DFT results

When Pt₈Te in I4/mmm, tetragonal is calculated with DFT (r2SCAN), the lattice parameter a is 8.507 Å, the unit-cell parameter c is 3.974 Å, the D_calc is 19.50 g/cc, the average nearest-neighbor distance ⟨dNN⟩ is 2.805 Å and the separation of the closest pair of atoms is 2.793 Å. When DyCo2Si2 in I4/mmm is calculated with DFT-PBEsol, the lattice parameter a is 3.828 Å, the unit-cell parameter c is 9.639 Å, the D_calc is 7.915 g/cc, the average nearest-neighbor distance ⟨dNN⟩ is 2.392 Å and the separation of the closest pair of atoms is 2.246 Å. As measured, it has a = 3.936, c = 9.75 Å (diffraction). We ran DFT (r2SCAN) on Sc2PBi in R-3m and found that its lattice parameter a is 3.927 Å and its unit-cell parameter c is 20.27 Å. We ran DFT (r2SCAN) on a Br_Se center (next to 1 Cd and 3 Hg) in Cd₂Hg₃ZnSe₆ in P3m1, trigonal (1 in every 24 substituted) and found that its lattice parameter a is 4.300 Å, its unit-cell parameter c is 21.37 Å, its ⟨d⟩ from the doped site to its 4 NNs is 2.954 Å and its volume change per atom is 1.263 %. When Sr₂ZrSnO₆ in C2/m, monoclinic is calculated with DFT (r2SCAN), the lattice parameter a is 9.970 Å, the b is 5.773 Å and the unit-cell parameter c is 5.799 Å. We ran DFT (r2SCAN) on a N_B center (4-fold site) in MgB₄ (magnesium tetraboride) in Pnma, orthorhombic (1 in every 32 substituted) and found that its lattice parameter a is 5.566 Å, its b is 4.339 Å, its unit-cell parameter c is 7.310 Å and its volume change per atom is -0.667 %. We ran DFT (r2SCAN) on SrPtAuIn in R3m, rhombohedral and found that its lattice parameter a is 4.677 Å and its unit-cell parameter c is 15.62 Å. We ran DFT (r2SCAN) on TiRuRhIn in F-43m and found that its lattice parameter a is 6.264 Å, its D_calc is 9.909 g/cc, its average nearest-neighbor distance ⟨dNN⟩ is 2.712 Å and its separation of the closest pair of atoms is 2.712 Å. When YZrAs in I4/mmm, tetragonal is calculated with DFT (r2SCAN), the lattice parameter a is 4.079 Å, the unit-cell parameter c is 15.96 Å, the D_calc is 6.380 g/cc, the average nearest-neighbor distance ⟨dNN⟩ is 2.931 Å and the separation of the closest pair of atoms is 2.884 Å. When Sn₂Si₃ in I4̄m2, tetragonal is calculated with DFT (r2SCAN), the lattice parameter a is 4.161 Å and the unit-cell parameter c is 29.64 Å. We ran DFT (r2SCAN) on Pd₂Co₈Ni in C2/m, monoclinic and found that its lattice parameter a is 12.91 Å, its b is 3.639 Å, its unit-cell parameter c is 5.623 Å, its D_calc is 9.659 g/cc, its average nearest-neighbor distance ⟨dNN⟩ is 2.437 Å and its angle β between the conventional lattice vectors a and c is 104.8 degrees. We ran DFT (r2SCAN) on a Ta_Ni center in L12 PtNi₃ in Pm3̄m, cubic (1 in every 24 substituted) and found that its lattice parameter a is 3.643 Å, its ⟨d⟩ from the doped site to its 12 NNs is 2.610 Å and its volume change per atom is 1.682 %. We ran DFT (r2SCAN) on Zr5Ge4 in P63/mcm and found that its lattice parameter a is 8.339 Å and its unit-cell parameter c is 5.701 Å. We ran DFT (r2SCAN) on Ba₂NbO₄ in I4/mmm, tetragonal and found that its lattice parameter a is 4.107 Å, its unit-cell parameter c is 13.36 Å, its D_calc is 6.362 g/cc, its average nearest-neighbor distance ⟨dNN⟩ is 2.231 Å and its separation of the closest pair of atoms is 2.050 Å. When a Mg_Al center (6-fold site) in θ-aluminum oxide in C2/m, monoclinic (1 in every 12 substituted) is calculated with DFT (r2SCAN), the lattice parameter a is 11.89 Å, the b is 2.933 Å, the unit-cell parameter c is 5.629 Å, the ⟨d⟩ from the doped site to its 6 NNs is 2.051 Å and the volume change per atom is 1.941 %. When Nb2Mn3Al in P63/mmc is calculated with DFT (r2SCAN), the lattice parameter a is 4.965 Å, the unit-cell parameter c is 8.055 Å, the D_calc is 7.292 g/cc, the average nearest-neighbor distance ⟨dNN⟩ is 2.584 Å and the average distance between Mn and its 12 nearest neighbours is 2.692 Å. We ran DFT (r2SCAN) on Cd substituting for Zn in CsZn4P3 in P4/mmm (1 in 16) and found that its lattice parameter a is 4.085 Å, its unit-cell parameter c is 10.44 Å, its ⟨d⟩ from the doped site to its 4 NNs is 2.605 Å and its volume change per atom is 1.540 %. When I substituting for S in 1T-TaS2 in P-3m1 (12.5% I) is calculated with r²SCAN+rVV10, the lattice parameter a is 3.461 Å, the unit-cell parameter c is 6.106 Å, the ⟨d⟩ from the doped site to its 3 NNs is 2.911 Å and the volume change per atom is 8.524 %. When a Fe_Ni center in CoNiCuAl₃ in P4mm, tetragonal (1 in every 4 substituted) is calculated with DFT (r2SCAN), the lattice parameter a is 2.879 Å, the unit-cell parameter c is 8.697 Å, the ⟨d⟩ from the doped site to its 8 NNs is 2.475 Å and the volume change per atom is 0.163 %. We ran DFT (r2SCAN) on a Hf_Ca center (14-fold site) in Ca₃Pd₂ in R3̄, rhombohedral (1 in every 18 substituted) and found that its lattice parameter a is 8.902 Å, its unit-cell parameter c is 16.81 Å, its ⟨d⟩ from the doped site to its 14 NNs is 3.189 Å and its volume change per atom is -0.842 %. When Cs₂SeS₂ in Cmc2₁, orthorhombic is calculated with hybrid DFT (HSE06), the lattice parameter a is 7.885 Å, the b is 11.16 Å, the unit-cell parameter c is 8.339 Å, the D_calc is 3.700 g/cc, the average nearest-neighbor distance ⟨dNN⟩ is 2.746 Å and the mean S NN distance is 2.214 Å. When a Ni_Cu center in Ti₂CoCu in Fm3̄m, cubic (1 in every 8 substituted) is calculated with DFT (r2SCAN), the lattice parameter a is 5.994 Å, the ⟨d⟩ from the doped site to its 8 NNs is 2.578 Å and the volume change per atom is -0.405 %. We ran hybrid DFT (HSE06) on Zn₂MnNbO₆ in P1, triclinic and found that its lattice parameter a is 5.051 Å, its b is 5.183 Å, its unit-cell parameter c is 5.388 Å, its D_calc is 5.803 g/cc, its average nearest-neighbor distance ⟨dNN⟩ is 1.918 Å and its average distance between Zn and its 3 nearest neighbours is 1.990 Å. We ran hybrid DFT (HSE06) on SrSnO₃ (strontium stannate) in P2₁/m, monoclinic and found that its lattice parameter a is 6.260 Å, its b is 4.088 Å and its unit-cell parameter c is 6.952 Å. We ran DFT-PBEsol on a Pd_Co center in L12 TiCo₃ (1 in every 24 substituted) and found that its lattice parameter a is 3.566 Å, its ⟨d⟩ from the doped site to its 12 NNs is 2.578 Å and its volume change per atom is 1.564 %. When a Mn_Ge center in Fe₃Ge in Pm3̄m, cubic (1 in every 8 substituted) is calculated with DFT (r2SCAN) (remark: doubtful: the run may have ended in a false, metastable or unconverged electronic or spin state), the lattice parameter a is 3.666 Å, the ⟨d⟩ from the doped site to its 12 NNs is 2.602 Å and the volume change per atom is 0.016 %. When a Cu_Mn center (next to 3 Br and 3 Cl) in Mn₂Cl₂BrI in Cm, monoclinic (1 in every 8 substituted) is calculated with r²SCAN+rVV10, the lattice parameter a is 6.709 Å, the b is 3.769 Å, the unit-cell parameter c is 12.43 Å, the ⟨d⟩ from the doped site to its 6 NNs is 2.598 Å and the volume change per atom is -1.232 %. We ran DFT (r2SCAN) on Rb substituting for Ba in Ba2MnO4 in I4/mmm (1 in 10) (remark: not the ground state) and found that its lattice parameter a is 3.925 Å, its unit-cell parameter c is 13.27 Å, its ⟨d⟩ from the doped site to its 9 NNs is 2.842 Å and its volume change per atom is -0.165 %. When a Zr_Ti center (site 2 of 2) in Ti₈GaC₄ in I4/m, tetragonal (with 12.5% zirconium) is calculated with DFT (r2SCAN), the lattice parameter a is 10.66 Å, the unit-cell parameter c is 3.136 Å, the ⟨d⟩ from the doped site to its 3 NNs is 2.275 Å and the volume change per atom is 2.955 %. When LaPd₆Cu₆ in C2/m, monoclinic is calculated with DFT (r2SCAN), the lattice parameter a is 9.946 Å, the b is 8.832 Å and the unit-cell parameter c is 4.992 Å. When Ca₂LaAlN in Cmmm, orthorhombic is calculated with DFT-PBEsol, the lattice parameter a is 6.851 Å, the b is 6.865 Å, the unit-cell parameter c is 5.024 Å, the D_calc is 3.655 g/cc, the average nearest-neighbor distance ⟨dNN⟩ is 2.642 Å and the average distance between Al and its 12 nearest neighbours is 3.470 Å. When Nb₅V in C2/m, monoclinic is calculated with DFT-PBEsol, the lattice parameter a is 4.586 Å, the b is 13.61 Å, the unit-cell parameter c is 3.233 Å, the D_calc is 8.486 g/cc, the average nearest-neighbor distance ⟨dNN⟩ is 2.743 Å and the angle β between the conventional lattice vectors a and c is 90.25 degrees.